First-principles data

MgIrRhAl in F-43m, +1% biaxial strain in the (001) plane
functional: optB88-vdW
atomic volume: 15 A^3/atom

RuNi2Pt2Pd in P4/mmm, -1% biaxial strain in the (001) plane
functional: PET-OMat-S (machine-learned potential)
atomic volume: 14 A^3/atom

orthorhombic CuIrNbRu in Pmmm, +2.4% biaxial strain in the (001) plane
functional: r2SCAN
atomic volume: 15 A^3/atom

Ru2RhNi2Ga5 in R-3m
functional: LDA
atomic volume: 13 A^3/atom

monoclinic BaBiNaTe<sub>3</sub> in P2<sub>1</sub>/m
functional: r2SCAN
atomic volume: 36 A^3/atom

rhombohedral Fe<sub>3</sub>NiS<sub>6</sub> in R-3
functional: PBEsol
atomic volume: 14 A^3/atom

hexagonal MoN<sub>6</sub>TaW<sub>4</sub> in P-6m2, +3% biaxial strain in the (11-20) plane
functional: PBEsol
atomic volume: 11 A^3/atom

CsUO3Br in P21/m, +2% uniaxial strain along [010]
functional: r2SCAN
atomic volume: 25 A^3/atom

spinel Co<sub>2</sub>NiS<sub>4</sub>, -1% biaxial strain in the (001) plane
functional: PBEsol
atomic volume: 14 A^3/atom

C6H10F6N2Si in P2/c, at 8 GPa
functional: PET-MAD-S 1.6+D3(BJ) (machine-learned potential)
atomic volume: 7 A^3/atom
experiment: C6H10F6N2Si (P2/c) at ambient pressure: volume 9.40 Å³/atom (100 K, diffraction)

tetragonal GaI<sub>4</sub>Na<sub>3</sub> in I4/mmm, +3% uniaxial strain along [110]
functional: PET-OMat-S (machine-learned potential)
atomic volume: 36 A^3/atom

rhombohedral Al<sub>5</sub>As<sub>4</sub>In<sub>2</sub>P<sub>3</sub> in R3m, at 1 GPa
functional: MACE-MPA-0+D3(BJ) (machine-learned potential)
atomic volume: 23 A^3/atom

orthorhombic In<sub>2</sub>O<sub>12</sub>W<sub>3</sub>, +1.5% biaxial strain in the (001) plane
functional: r2SCAN
atomic volume: 19 A^3/atom
experiment: unstrained In2O12W3 (Pbcn): volume 18.38 Å³/atom (diffraction)

trigonal In<sub>2</sub>Mg<sub>2</sub>S<sub>3</sub>Te<sub>2</sub> in P-3m1
functional: rev-vdW-DF2
atomic volume: 26 A^3/atom

AlB4N5 in I-4, -1.5% uniaxial strain along [001]
functional: HSE06
atomic volume: 7 A^3/atom

tetragonal Ga<sub>2</sub>MnNiRh<sub>2</sub>Ti<sub>2</sub> in P-4m2
functional: PBEsol
atomic volume: 13 A^3/atom

tetragonal RuSi<sub>2</sub>Ti<sub>2</sub> in P4/mbm, -0.8% uniaxial strain along [100]
functional: PET-OMAD-S (machine-learned potential)
atomic volume: 14 A^3/atom

cubic Ag<sub>2</sub>AlF<sub>6</sub>Na in Fm-3m, at 6 GPa
functional: r2SCAN
atomic volume: 11 A^3/atom

rhombohedral BiMnO<sub>3</sub> in R3m
functional: r2SCAN
atomic volume: 13 A^3/atom

tetragonal Al<sub>5</sub>CoNiRu<sub>3</sub> in P4mm
functional: r2SCAN
atomic volume: 13 A^3/atom

CdP2 in Pna21, at 4 GPa
functional: r2SCAN
atomic volume: 22 A^3/atom
experiment: CdP2 (Pna21) at ambient pressure: volume 23.07 Å³/atom (diffraction)

rhombohedral GaMnRhRu in R3m, at 3 GPa
functional: HSE06
atomic volume: 13 A^3/atom

C4H4TlI3N2 in P-1, -0.75% uniaxial strain along [010]
functional: rVV10
atomic volume: 20 A^3/atom

rhombohedral HfHgO<sub>3</sub> in R-3, at 6 GPa
functional: PBEsol
atomic volume: 13 A^3/atom